Simulation summary

Compound & Symmetry & System & measured & Functional & Result \\
\hline
Sn$_3$NO$_4$F$_3$ & #146 & external pressure of 5 GPa & - & HSE & lattice constant a 10.71 Å; lattice constant c 4.984 Å; density 4.938 g/cm³; mean distance to the nearest neighbour 1.766 Å; shortest distance from O to its first shell of neighbours 1.239 Å; longest distance from O to its first shell of neighbours 2.098 Å \\
Ga$_2$Al$_2$As$_3$Sb & #35 & +2% axial strain in the [010] direction & - & HSE & lattice constant a 8.202 Å; lattice constant b 8.377 Å; lattice constant c 5.749 Å; density 4.540 g/cm³; mean distance to the nearest neighbour 2.499 Å; shortest distance from Sb to its first shell of neighbours 2.596 Å \\
BaSr$_2$CaO$_4$ & #65 & -0.8% (001) biaxial strain & - & r²SCAN & lattice constant a 7.273 Å; lattice constant b 10.25 Å; lattice constant c 3.662 Å; density 5.067 g/cm³; mean distance to the nearest neighbour 2.516 Å; shortest distance from Ba to its first shell of neighbours 2.672 Å \\
InGaTe & #156 & - & - & r²SCAN & lattice constant a 4.228 Å; lattice constant c 5.325 Å; density 6.288 g/cm³; mean distance to the nearest neighbour 2.942 Å; shortest distance from In to its first shell of neighbours 2.999 Å; longest distance from In to its first shell of neighbours 3.151 Å \\
SrCaRh$_4$Sn$_4$ & #65 & +3% axial strain in the [001] direction & - & r²SCAN & lattice constant a 6.209 Å; lattice constant b 11.26 Å; lattice constant c 6.419 Å; density 7.505 g/cm³; mean distance to the nearest neighbour 2.767 Å; shortest distance from Sn to its first shell of neighbours 2.598 Å \\
Pb$_5$SnS$_5$Te & #156 & -3% (11$\bar{2}$0) biaxial strain & - & r²SCAN+rVV10 & lattice constant a 4.068 Å; lattice constant c 22.17 Å; density 7.333 g/cm³; mean distance to the nearest neighbour 2.875 Å; longest distance from S to its first shell of neighbours 3.152 Å \\
C49 HfSi2 & Cmcm & +1% biaxial strain in the (010) plane & HfSi2 (Cmcm): a = 3.677, b = 14.55, c = 3.649 Å (X-ray diffraction, on the paper's own axes); unstrained HfSi2 (C49, Cmcm): density = 8030 kg/m³ & r²SCAN & lattice constant a 3.692 Å; lattice constant b 14.47 Å; lattice constant c 3.678 Å; density 7.932 g/cm³; mean distance to the nearest neighbour 2.574 Å; shortest distance from Hf to its first shell of neighbours 2.711 Å \\
GaAl$_2$As$_3$ & #156 & - & - & GGA-PBEsol & lattice constant a 4.022 Å; lattice constant c 9.846 Å; density 4.195 g/cm³; mean distance to the nearest neighbour 2.461 Å; shortest distance from Ga to its first shell of neighbours 2.465 Å; longest distance from Ga to its first shell of neighbours 2.466 Å \\
Cu2CdSiSSe3 & Cm & - & - & HSE & lattice constant a 8.010 Å; lattice constant b 8.051 Å; lattice constant c 6.708 Å; density 5.096 g/cm³; mean distance to the nearest neighbour 2.298 Å; β of the conventional cell 126.1 ° \\
SnSi$_3$CGe$_3$ & #160 & - & - & r²SCAN & lattice constant a 3.831 Å; lattice constant c 37.63 Å; density 4.508 g/cm³; mean distance to the nearest neighbour 2.241 Å \\
BaCaS2 & P63/mmc & - & - & r²SCAN & lattice constant a 4.217 Å; lattice constant c 14.30 Å; density 3.641 g/cm³; mean distance to the nearest neighbour 2.965 Å \\
La$_2$PtPdP$_2$ & #187 & - & - & r²SCAN & lattice constant a 4.248 Å; lattice constant c 8.128 Å; density 8.382 g/cm³; mean distance to the nearest neighbour 2.696 Å; shortest distance from Pt to its first shell of neighbours 2.453 Å; longest distance from Pt to its first shell of neighbours 2.453 Å \\
Mg$_2$ScSn & #123 & +1.2% (001) biaxial strain & - & r²SCAN & lattice constant a 4.408 Å; lattice constant c 4.540 Å; density 3.995 g/cm³; mean distance to the nearest neighbour 3.117 Å; shortest distance from Sc to its first shell of neighbours 3.117 Å; longest distance from Sc to its first shell of neighbours 3.164 Å \\
Na$_2$ThAs$_2$ & #164 & -1.2% (11$\bar{2}$0) biaxial strain & - & HSE & lattice constant a 4.441 Å; lattice constant c 7.501 Å; density 5.493 g/cm³; mean distance to the nearest neighbour 2.896 Å; shortest distance from Na to its first shell of neighbours 2.871 Å; longest distance from Na to its first shell of neighbours 3.158 Å \\
BaPt$_2$Zn$_2$ & #139 & external pressure of 3 GPa & - & r²SCAN & lattice constant a 4.308 Å; lattice constant c 10.92 Å; density 10.79 g/cm³; mean distance to the nearest neighbour 2.714 Å; shortest distance from Pt to its first shell of neighbours 2.560 Å; longest distance from Pt to its first shell of neighbours 2.692 Å \\
C40 WSi$_2$ & - & - & a = 4.614, c = 6.414 Å (CrSi2 type, hexagonal, 300 K), density = 10.12 g/cm³ (CrSi2 type (C40), X-ray density) & r²SCAN & lattice constant a 4.580 Å; lattice constant c 6.609 Å; density 9.960 g/cm³; mean distance to the nearest neighbour 2.563 Å; shortest distance from Si to its first shell of neighbours 2.557 Å; longest distance from Si to its first shell of neighbours 2.669 Å \\
Cd$_3$Zn$_3$S$_2$Te$_4$ & #8 & +1.5% (001) biaxial strain & - & HSE & lattice constant a 22.90 Å; lattice constant b 4.379 Å; lattice constant c 7.020 Å; density 5.228 g/cm³; mean distance to the nearest neighbour 2.565 Å; shortest distance from S to its first shell of neighbours 2.378 Å \\
In$_2$SnS & #122 & - & - & r²SCAN & lattice constant a 6.234 Å; lattice constant c 12.79 Å; density 5.083 g/cm³; mean distance to the nearest neighbour 2.695 Å; shortest distance from S to its first shell of neighbours 2.665 Å; longest distance from S to its first shell of neighbours 2.665 Å \\
CuAl$_3$ & #164 & - & - & r²SCAN & lattice constant a 2.779 Å; lattice constant c 8.757 Å; density 4.097 g/cm³; mean distance to the nearest neighbour 2.642 Å \\
1T-SnSe2 & P-3m1 & +1.5% uniaxial strain along [11-20] & unstrained SnSe2 (P-3m1): a = 3.81, c = 6.14 Å (single crystal); unstrained SnSe2 (trigonal, P-3m1): density = 6.01 g/cm³ & r²SCAN+D3(BJ) & lattice constant a 3.829 Å; lattice constant c 6.195 Å; density 5.787 g/cm³; mean distance to the nearest neighbour 2.703 Å; shortest distance from Sn to its first shell of neighbours 2.703 Å; longest distance from Sn to its first shell of neighbours 2.725 Å \\
Ti$_2$VMoN$_2$ & #44 & - & - & r²SCAN & lattice constant a 4.026 Å; lattice constant b 4.244 Å; lattice constant c 8.345 Å; density 6.304 g/cm³; mean distance to the nearest neighbour 2.002 Å \\
Sr2HfPtO6 & C2/m & -1.5% biaxial strain in the (001) plane & - & r²SCAN & lattice constant a 9.674 Å; lattice constant b 5.574 Å; lattice constant c 5.759 Å; density 8.394 g/cm³; mean distance to the nearest neighbour 2.110 Å; shortest distance from Pt to its first shell of neighbours 1.997 Å \\
BeZn$_3$S$_4$ & #160 & +0.8% axial strain in the [1$\bar{1}$00] direction & - & r²SCAN & lattice constant a 3.742 Å; lattice constant c 36.54 Å; density 3.769 g/cm³; mean distance to the nearest neighbour 2.246 Å; shortest distance from Zn to its first shell of neighbours 2.308 Å; longest distance from Zn to its first shell of neighbours 2.329 Å \\
InAlSb$_2$ & #160 & +0.75% (0001) biaxial strain & - & r²SCAN & lattice constant a 4.535 Å; lattice constant c 21.98 Å; density 4.903 g/cm³; mean distance to the nearest neighbour 2.722 Å; shortest distance from Sb to its first shell of neighbours 2.671 Å; longest distance from Sb to its first shell of neighbours 2.838 Å \\